Relaxed structures from a DFT study of interstitial N in SiC (F-43m)

They can include metastable forms, forms that only their symmetry keeps from distorting, and reference structures, such as a clean host or a free molecule. Many lattices were held, and may come from another functional.

A supercell with the defect (32 C, 1 N and 32 Si atoms, charge +1, net moment 2 μB), relaxed in r2SCAN:
65
Lattice="0 8.7081 0 -8.7081 0 0 0 0 8.7081" pbc="T T T"
Si -0.098 0.097 0.203
Si -6.434 6.434 0.203
C -3.276 1.091 1.076
C -5.441 3.255 1.076
C -1.091 3.276 1.076
C -3.256 5.44 1.076
C -7.615 1.139 1.155
C -7.625 5.391 1.155
C -5.392 7.624 1.155
C -1.14 7.615 1.155
Si -6.518 0.013 2.206
Si -2.214 0.011 2.197
Si -4.35 2.181 2.169
Si -0.011 2.213 2.197
Si -6.52 4.318 2.197
Si -2.182 4.349 2.169
Si -4.318 6.52 2.197
Si -0.014 6.517 2.206
C -5.427 1.104 3.272
C -1.108 1.108 3.255
C -7.62 3.265 3.264
C -3.266 3.265 3.263
C -5.424 5.423 3.255
C -1.105 5.426 3.272
C -7.62 7.619 3.265
C -3.266 7.619 3.264
Si -4.319 0.009 4.329
Si -0.018 0.017 4.316
Si -6.522 2.212 4.329
Si -0.01 4.318 4.329
Si -6.514 6.514 4.316
Si -2.213 6.521 4.329
Si -2.184 2.183 4.358
Si -4.348 4.347 4.358
C -7.63 1.14 5.375
C -3.259 1.091 5.449
C -5.441 3.272 5.449
C -1.091 3.259 5.449
C -7.61 5.39 5.375
C -3.273 5.44 5.449
C -5.391 7.61 5.375
C -1.141 7.629 5.375
Si -6.443 0.088 6.305
Si -0.089 6.442 6.305
Si -8.701 2.177 6.532
Si -4.354 2.177 6.526
Si -6.539 4.354 6.532
Si -2.177 4.354 6.526
Si -4.354 6.539 6.532
Si -2.177 8.7 6.532
N -7.62 7.619 6.867
C -5.482 1.049 7.599
C -1.069 1.068 7.632
C -7.62 3.265 7.618
C -3.266 3.265 7.617
C -5.463 5.463 7.632
C -1.05 5.481 7.599
C -3.266 7.619 7.618
C -7.62 7.619 8.198
Si -6.545 2.172 8.705
Si -2.182 2.181 8.707
Si -4.35 4.35 8.707
Si -8.695 4.359 8.705
Si -2.172 6.545 8.705
Si -4.359 8.694 8.705

A supercell with the defect (108 C, 1 N and 108 Si atoms, charge +1, net moment 2 μB), relaxed in r2SCAN:
217
Lattice="0 13.0622 0 -13.0622 0 0 0 0 13.0622" pbc="T T T"
Si -4.356 0.002 0.002
Si -10.902 2.174 0.003
Si -6.534 2.175 -0.001
Si -2.182 2.183 0.008
Si -8.711 4.352 -0.001
Si -4.354 4.355 0
Si -0.001 4.356 0.002
Si -10.883 6.53 0.002
Si -6.53 6.531 0
Si -2.174 6.534 -0.001
Si -13.045 8.712 0.003
Si -8.703 8.704 0.008
Si -4.351 8.711 -0.001
Si -6.529 10.884 0.002
Si -2.173 10.902 0.003
Si -8.712 13.046 0.003
Si -0.099 0.1 0.215
Si -10.786 10.786 0.215
C -7.628 1.086 1.083
C -3.27 1.09 1.095
C -9.8 3.257 1.083
C -5.446 3.266 1.084
C -1.09 3.27 1.095
C -11.974 5.443 1.088
C -7.619 5.439 1.084
C -3.266 5.446 1.084
C -9.795 7.616 1.095
C -5.439 7.619 1.084
C -1.086 7.629 1.083
C -7.616 9.795 1.095
C -3.257 9.8 1.083
C -5.443 11.974 1.088
C -11.971 1.142 1.17
C -11.977 9.743 1.17
C -9.743 11.976 1.17
C -1.142 11.971 1.17
Si -10.874 0.011 2.222
Si -6.53 0.001 2.178
Si -2.218 0.011 2.227
Si -8.707 2.179 2.178
Si -4.36 2.184 2.178
Si -0.01 2.219 2.227
Si -10.884 4.355 2.178
Si -6.53 4.355 2.174
Si -2.184 4.361 2.178
Si -8.701 6.525 2.178
Si -4.354 6.531 2.174
Si -0.001 6.531 2.178
Si -10.875 8.667 2.227
Si -6.525 8.702 2.178
Si -2.178 8.707 2.178
Si -8.666 10.876 2.227
Si -4.355 10.885 2.178
Si -0.011 10.875 2.222
C -9.786 1.099 3.285
C -5.446 1.093 3.263
C -1.1 1.1 3.284
C -11.971 3.288 3.289
C -7.618 3.267 3.262
C -3.271 3.271 3.264
C -9.792 5.439 3.263
C -5.443 5.443 3.262
C -1.093 5.446 3.263
C -11.977 7.597 3.289
C -7.614 7.615 3.264
C -3.267 7.618 3.262
C -9.786 9.786 3.284
C -5.439 9.793 3.263
C -1.099 9.786 3.285
C -11.974 11.974 3.282
C -7.597 11.976 3.289
C -3.288 11.971 3.289
Si -8.695 0.005 4.364
Si -4.368 0.005 4.361
Si -0.006 0.006 4.364
Si -10.88 2.19 4.364
Si -6.529 2.183 4.352
Si -2.189 2.19 4.362
Si -8.702 4.356 4.352
Si -4.357 4.358 4.353
Si -0.004 4.368 4.361
Si -10.881 6.518 4.361
Si -6.528 6.528 4.353
Si -2.182 6.53 4.352
Si -8.696 8.696 4.362
Si -4.356 8.703 4.352
Si -0.005 8.696 4.365
Si -10.879 10.88 4.364
Si -6.517 10.882 4.361
Si -2.189 10.881 4.365
C -11.974 1.096 5.443
C -7.61 1.095 5.444
C -3.277 1.096 5.441
C -9.79 3.275 5.444
C -5.443 3.269 5.442
C -1.096 3.277 5.441
C -11.974 5.443 5.443
C -7.616 5.442 5.442
C -3.269 5.443 5.442
C -9.789 7.608 5.441
C -5.442 7.616 5.442
C -1.095 7.61 5.445
C -11.974 9.79 5.443
C -7.608 9.79 5.441
C -3.275 9.79 5.445
C -9.79 11.974 5.443
C -5.443 11.974 5.443
C -1.096 11.974 5.443
Si -10.879 0.006 6.521
Si -6.518 0.004 6.524
Si -2.191 0.006 6.519
Si -8.697 2.188 6.523
Si -4.357 2.184 6.533
Si -0.005 2.191 6.519
Si -10.881 4.367 6.524
Si -6.528 4.357 6.531
Si -2.183 4.358 6.533
Si -8.702 6.528 6.533
Si -4.356 6.529 6.531
Si -0.003 6.519 6.524
Si -10.88 8.695 6.519
Si -6.527 8.703 6.533
Si -2.188 8.698 6.523
Si -8.694 10.88 6.519
Si -4.366 10.882 6.524
Si -0.006 10.88 6.521
C -9.787 1.098 7.604
C -5.441 1.093 7.622
C -1.101 1.102 7.597
C -11.978 3.288 7.597
C -7.615 3.27 7.621
C -3.269 3.269 7.622
C -9.792 5.444 7.622
C -5.443 5.443 7.622
C -1.093 5.442 7.622
C -11.97 7.598 7.597
C -7.616 7.617 7.622
C -3.27 7.616 7.621
C -9.784 9.784 7.597
C -5.444 9.793 7.622
C -1.098 9.787 7.604
C -11.974 11.974 7.605
C -7.598 11.97 7.597
C -3.288 11.978 7.597
Si -8.665 0.008 8.659
Si -4.356 0.002 8.706
Si -0.015 0.015 8.658
Si -10.878 2.22 8.659
Si -6.526 2.184 8.707
Si -2.18 2.181 8.705
Si -8.701 4.359 8.707
Si -4.355 4.356 8.71
Si -0.002 4.357 8.706
Si -10.883 6.529 8.706
Si -6.529 6.53 8.71
Si -2.183 6.527 8.707
Si -8.704 8.705 8.705
Si -4.359 8.702 8.707
Si -0.007 8.666 8.659
Si -10.87 10.871 8.658
Si -6.528 10.883 8.706
Si -2.219 10.879 8.659
C -11.982 1.143 9.718
C -11.965 9.743 9.718
C -9.742 11.966 9.718
C -1.143 11.983 9.718
C -7.617 1.088 9.791
C -3.26 1.088 9.799
C -9.797 3.269 9.791
C -5.441 3.266 9.8
C -1.088 3.261 9.799
C -11.974 5.443 9.797
C -7.619 5.444 9.8
C -3.266 5.441 9.8
C -9.797 7.625 9.799
C -5.444 7.619 9.8
C -1.088 7.617 9.791
C -7.625 9.797 9.799
C -3.268 9.797 9.791
C -5.443 11.974 9.797
Si -10.796 0.089 10.652
Si -0.089 10.797 10.652
Si -6.529 0.001 10.884
Si -13.053 2.18 10.883
Si -8.71 2.175 10.875
Si -4.353 2.177 10.886
Si -10.885 4.356 10.884
Si -6.532 4.353 10.885
Si -2.176 4.354 10.886
Si -8.709 6.532 10.886
Si -4.352 6.533 10.885
Si 0 6.53 10.884
Si -10.894 8.707 10.883
Si -6.531 8.709 10.886
Si -2.175 8.711 10.876
Si -8.706 10.894 10.883
Si -4.355 10.885 10.884
Si -2.179 13.054 10.883
N -11.973 11.974 11.226
C -9.84 1.045 11.955
C -5.443 1.088 11.974
C -1.066 1.067 11.989
C -11.975 3.263 11.974
C -7.628 3.257 11.972
C -3.262 3.263 11.975
C -9.798 5.442 11.974
C -5.443 5.443 11.973
C -1.087 5.443 11.974
C -11.973 7.622 11.974
C -7.623 7.623 11.975
C -3.257 7.629 11.972
C -9.819 9.819 11.989
C -5.442 9.798 11.974
C -1.045 9.84 11.955
C -7.622 11.973 11.974
C -3.263 11.975 11.974
C -11.975 11.973 12.558

A supercell with the defect (32 C, 1 N and 32 Si atoms, charge +1, net moment 2 μB), relaxed in HSE06 with r2SCAN's correction to the forces for the k-mesh:
65
Lattice="0 8.6873 0 -8.6873 0 0 0 0 8.6873" pbc="T T T"
Si -2.175 2.178 0
Si -4.338 4.342 0
Si -0.098 0.102 0.204
Si -6.415 6.419 0.205
C -3.268 1.089 1.076
C -5.428 3.248 1.076
C -1.089 3.268 1.076
C -3.248 5.428 1.075
C -7.597 1.138 1.155
C -7.607 5.379 1.155
C -5.379 7.607 1.156
C -1.137 7.597 1.155
Si -6.501 0.015 2.202
Si -2.207 0.013 2.193
Si -4.338 2.178 2.165
Si -0.01 2.21 2.193
Si -6.504 4.309 2.193
Si -2.175 4.341 2.165
Si -4.306 6.506 2.194
Si -0.012 6.505 2.201
C -1.106 1.105 3.25
C -5.411 5.411 3.249
C -5.415 1.102 3.267
C -7.602 3.258 3.259
C -3.259 3.258 3.257
C -1.102 5.414 3.267
C -7.602 7.602 3.26
C -3.258 7.602 3.259
Si -4.307 0.011 4.32
Si -0.016 0.019 4.307
Si -6.505 2.209 4.32
Si -2.178 2.181 4.348
Si -4.336 4.339 4.348
Si -0.009 4.31 4.319
Si -6.497 6.501 4.307
Si -2.206 6.508 4.319
C -7.613 1.137 5.366
C -3.252 1.088 5.439
C -5.428 3.264 5.439
C -1.089 3.251 5.439
C -7.592 5.377 5.365
C -3.265 5.427 5.439
C -5.378 7.591 5.365
C -1.139 7.612 5.366
Si -6.423 0.092 6.291
Si -0.091 6.425 6.29
Si -8.679 2.174 6.518
Si -4.342 2.174 6.512
Si -6.522 4.345 6.518
Si -2.171 4.345 6.512
Si -4.342 6.525 6.517
Si -2.171 8.682 6.518
N -7.599 7.598 6.855
C -5.468 1.048 7.584
C -1.067 1.067 7.616
C -7.602 3.258 7.603
C -3.259 3.258 7.601
C -5.45 5.45 7.616
C -1.049 5.468 7.584
C -3.258 7.602 7.603
C -7.6 7.604 8.177
Si -6.528 2.169 8.685
Si -8.673 4.351 8.685
Si -2.166 6.531 8.685
Si -4.347 8.676 8.686

A supercell with the defect (32 C, 1 N and 32 Si atoms, charge +1, net moment 2 μB), relaxed in PBEsol with r2SCAN's correction to the forces for the k-mesh:
65
Lattice="0 8.7165 0 -8.7165 0 0 0 0 8.7165" pbc="T T T"
Si -2.182 2.185 0
Si -4.353 4.357 0
Si -0.098 0.102 0.205
Si -6.436 6.441 0.205
C -3.28 1.092 1.078
C -5.446 3.259 1.078
C -1.092 3.279 1.078
C -3.259 5.446 1.078
C -7.62 1.141 1.161
C -7.635 5.397 1.16
C -5.397 7.634 1.161
C -1.141 7.619 1.16
Si -6.523 0.015 2.21
Si -2.215 0.015 2.2
Si -4.352 2.186 2.172
Si -0.012 2.218 2.2
Si -6.523 4.323 2.2
Si -2.183 4.356 2.172
Si -4.32 6.527 2.2
Si -0.012 6.526 2.211
C -5.432 1.106 3.279
C -1.11 1.109 3.26
C -7.628 3.269 3.269
C -3.269 3.269 3.268
C -5.429 5.428 3.26
C -1.107 5.431 3.279
C -7.628 7.627 3.272
C -3.27 7.626 3.269
Si -4.32 0.013 4.334
Si -0.017 0.019 4.323
Si -6.525 2.218 4.334
Si -0.01 4.324 4.334
Si -6.519 6.522 4.323
Si -2.214 6.528 4.334
Si -2.185 2.188 4.364
Si -4.35 4.353 4.364
C -7.64 1.144 5.383
C -7.616 5.393 5.382
C -5.394 7.614 5.383
C -1.145 7.639 5.382
C -3.262 1.092 5.458
C -5.446 3.276 5.458
C -1.093 3.262 5.458
C -3.276 5.445 5.458
Si -6.445 0.093 6.313
Si -0.091 6.447 6.31
Si -8.708 2.182 6.541
Si -4.357 2.181 6.534
Si -6.544 4.36 6.54
Si -2.178 4.361 6.534
Si -4.357 6.547 6.541
Si -2.178 8.711 6.54
N -7.628 7.626 6.869
C -5.487 1.052 7.61
C -1.07 1.07 7.642
C -7.628 3.269 7.629
C -3.269 3.269 7.627
C -5.469 5.468 7.642
C -1.052 5.486 7.61
C -3.269 7.627 7.629
C -7.625 7.63 8.201
Si -6.549 2.175 8.714
Si -8.702 4.366 8.714
Si -2.172 6.552 8.714
Si -4.363 8.705 8.714
